{"compound": "GeO₄Si", "space_group": "C222₁", "system": "Al_Ge, 1 in 4", "method": "PBEsol", "lattice constant a [Å]": 7.192, "lattice constant b [Å]": 7.202, "lattice constant c [Å]": 7.014, "mean distance from the doped site to its 4 nearest neighbours [Å]": 1.744, "change in volume per atom [%]": 3.549}
{"compound": "δ-Al₃Ni₂", "space_group": "P-3m1", "method": "PBEsol", "lattice constant a [Å]": 4.003, "lattice constant c [Å]": 4.861, "density [g/cm³]": 4.882, "mean distance to the nearest neighbour [Å]": 2.419, "shortest distance between two atoms [Å]": 2.417, "lab value": "a = 4.036, c = 4.9 Å, density = 4.787 g/cm³ (X-ray)"}
{"compound": "yttrium scandium indium nitride YSc₂InN₄", "space_group": "I-4m2", "system": "Sn_In, 1 in 4", "method": "PBE", "lattice constant a [Å]": 4.679, "lattice constant c [Å]": 9.367, "mean distance from the doped site to its 6 nearest neighbours [Å]": 2.353, "change in volume per atom [%]": 0.322}
{"compound": "Pb₂SeTe", "space_group": "R-3m", "method": "PBE", "lattice constant a [Å]": 4.511, "lattice constant c [Å]": 22.10, "density [g/cm³]": 7.945, "mean distance to the nearest neighbour [Å]": 3.157, "shortest distance between two atoms [Å]": 3.123}
{"compound": "spinel tricobalt tetrasulfide", "method": "r2SCAN", "lattice constant a [Å]": 9.255, "density [g/cm³]": 5.112, "mean distance to the nearest neighbour [Å]": 2.157, "mean distance from Co to its 4 nearest neighbours [Å]": 2.206, "lab value": "a = 9.401 Å (linnaeite, spinel type, 298 K, X-ray diffraction), density = 4.86 g/cm³ (linneite, cubic)"}
{"compound": "hafnium zirconium titanium nitride HfZrTiN₃", "space_group": "P3m1", "system": "under +1.5% of biaxial strain in the (0001) plane", "method": "PBEsol", "lattice constant a [Å]": 3.184, "lattice constant c [Å]": 7.543}
{"compound": "lead cadmium telluride PbCdTe₂", "space_group": "R3m", "method": "PBE+D3(BJ)", "lattice constant a [Å]": 4.534, "lattice constant c [Å]": 24.98, "density [g/cm³]": 6.437, "mean distance to the nearest neighbour [Å]": 2.885, "mean spacing of the layers [Å]": 8.327}
{"compound": "GeMoSi₃W", "space_group": "Amm2", "method": "PBE", "lattice constant a [Å]": 4.606, "lattice constant b [Å]": 4.602, "lattice constant c [Å]": 7.973, "density [g/cm³]": 8.582, "mean distance to the nearest neighbour [Å]": 2.624, "shortest distance between two atoms [Å]": 2.599}
{"compound": "antifluorite sodium oxide", "system": "Li_Na, 1 in 32", "method": "r2SCAN", "lattice constant a [Å]": 5.476, "mean distance from the doped site to its 4 nearest neighbours [Å]": 2.264, "change in volume per atom [%]": -1.179}
{"compound": "GeNi₂Si", "space_group": "P2₁/m", "method": "PBE", "lattice constant a [Å]": 5.289, "lattice constant b [Å]": 3.408, "lattice constant c [Å]": 5.766, "density [g/cm³]": 6.971, "mean distance to the nearest neighbour [Å]": 2.316, "β of the conventional cell [°]": 90.03}
{"compound": "CSi₃", "space_group": "P3m1", "method": "r2SCAN", "lattice constant a [Å]": 3.405, "lattice constant c [Å]": 5.864, "density [g/cm³]": 2.716, "mean distance to the nearest neighbour [Å]": 2.027, "shortest distance between two atoms [Å]": 1.919}
{"compound": "CN₂Ti₃", "space_group": "C2/m", "system": "Hf_Ti (site 1 of 2), 1 in 15", "method": "PBEsol", "lattice constant a [Å]": 5.207, "lattice constant b [Å]": 9.048, "lattice constant c [Å]": 3.012, "mean distance from the doped site to its 6 nearest neighbours [Å]": 2.177, "change in volume per atom [%]": 1.787}